Calculated properties

## Nb₂Ta₂CN₃ (Amm2)
BEEF-vdW results
calculated VBM–CBM gap: 0.00 eV

## Mo₅Ta₂Nb (I4/mmm)
PET-OMAD-S (machine-learned potential) results
modulus of rigidity (Hill average): 71.29 GPa
aggregate Young's modulus Y (VRH): 193.5 GPa
second-order elastic constant C11: 364.1 GPa
second-order elastic constant C12: 155.8 GPa
second-order elastic constant C13: 155.6 GPa
second-order elastic constant C33: 366.7 GPa

## AlK₃P₂ (Ibam)
r2SCAN results
min. optical phonon freq. at Γ (imag. as negative): 67.28 cm⁻¹

## stannite-type HgCu₂GeTe₄
r2SCAN results
E_f: -0.15 eV per atom

## Cd₂ZnMgSe₄ (Cm)
PBEsol+D3(BJ) results
average electron effective mass: 0.10 m_e

## W₃Te₂S₄ (P1)
rev-vdW-DF2 results
remark: doubtful: it includes the strain energy of another functional's geometry
E_f: -0.64 eV per atom

## P₂O₂Te (I4/mmm)
LDA results
N(E) within ~0.2 eV of EF: 0.234 states/eV per atom

## wurtzite MgSe (P6₃mc)
PBEsol results
calculated VBM–CBM gap: 2.52 eV
measured: MgSe (zinc blende, F-43m): band gap = 4.05 eV (300 K)

## KCsSeF₆ (P312)
r2SCAN results
calculated min. direct gap: 4.930 eV

## Al₅Ga₂As₅P₂ (R3m)
PBEsol results
E_f: -0.42 eV per atom

## Ni8Li3Cu (P-3m1)
PBEsol results
E_f: 0.02 eV per atom

## ordered In₀.₂₅Al₀.₇₅P (Amm2)
HSE06 results
calculated VBM–CBM gap: 2.08 eV

## RbScO₂ (R3̄m)
HSE06 results
mass per unit volume: 4.580 g/cm³
mean NN distance: 2.334 Å
average distance d_avg from Rb to the 2 nearest atoms: 2.843 Å

## 2H-CrS2 (P63/mmc), +5.4% shear strain between [11-20] and [0001]
HSE06+D3 results
remark: without LO-TO splitting
top zone-centre optical mode: 555 cm⁻¹

## InCu₂Hf (Fm3̄m)
rSCAN results
V/N: 16.0 Å³ per atom

## In₂Sb₂S₃Se₃ (R3m)
PET-OMAD-S+D3(BJ) (machine-learned potential) results
E_f: -0.43 eV per atom

## full-Heusler Co₂MnSi
r2SCAN results
a: 5.584 Å
mass per unit volume: 7.663 g/cm³
mean NN distance: 2.418 Å
shortest center-to-vertex distance in the Mn coordination polyhedron: 2.418 Å
first-shell Mn bond distance (max.): 2.418 Å
measured: a = 5.64 Å (L2_1 Heusler, powder X-ray diffraction)

## arsenopyrite-type FeAsTe, ε = -3% along [010], all other strain components zero
N12 results
total energy per atom referenced to zero strain: 17.02 meV atom⁻¹
σ_uniaxial (tensile > 0): -10.86 GPa

## Cu₇Zn (Fm3̄m)
PET-OMat-S (machine-learned potential) results
V/N: 12.1 Å³ per atom

## Al₂InTe₃ (C2/m)
r2SCAN+D4 results
E_f: -0.45 eV per atom

## ZnHgSeTe (R3m)
r2SCAN+rVV10 results
E_f: -0.39 eV per atom

## ScMnRuSi2 (I-4m2)
PBEsol results
remark: doubtful: it relaxed to a cell whose proportions differ from the given one's by over 8%
V/N: 14.9 Å³ per atom

## Cd₅HgS₂Te₄ (P3m1)
PET-MAD-S 1.6 (machine-learned potential) results
remark: without LO-TO splitting
top zone-centre optical mode: 268 cm⁻¹

## Bi₂Te₃ (R3̄c)
PBEsol results
calculated VBM–CBM gap: 0.31 eV
measured: Bi2Te3 (phase not stated): band gap = 0.13 eV (single crystal, 298 K, indirect, from absorption edge shape, optical transmission)

## PCl₂Br (P1)
HSE06+D3(BJ) results
V/N: 31.3 Å³ per atom

## CuRuHf₂ (P4/mmm)
MS-PBEl results
remark: doubtful: it includes the strain energy of another functional's geometry
E_f: -0.47 eV per atom

## C54 TiSi₂ (Fddd)
LDA results
min. optical phonon freq. at Γ (imag. as negative): 186.9 cm⁻¹

## FePt2Ni (P4/mmm), -2.25% uniaxial strain along [001]
PBEsol+DMFT results
calculated VBM–CBM gap: 0.00 eV

## SrSbO₃ (R3̄)
SevenNet-l3i5 (machine-learned potential) results
remark: doubtful: the cell is unstable against strain in DFT
modulus of rigidity (Hill average): 41.55 GPa
aggregate Young's modulus Y (VRH): 111.7 GPa
second-order elastic constant C11: 199.7 GPa
second-order elastic constant C12: 103.3 GPa
second-order elastic constant C13: 76.74 GPa
second-order elastic constant C33: 170.7 GPa

## RhTa (Pmma)
HISS results
calculated VBM–CBM gap: 0.00 eV
measured: RhTa (phase not stated): band gap = 0 eV (a metal, no gap)

## AlRhZrSr (F4̄3m)
r2SCAN results
hole effective mass (harmonic mean over directions): 0.298 m_e

## Mo₃S₄Se₂ (P3m1)
r2SCAN results
N(E) within ~0.2 eV of EF: 0.416 states/eV per atom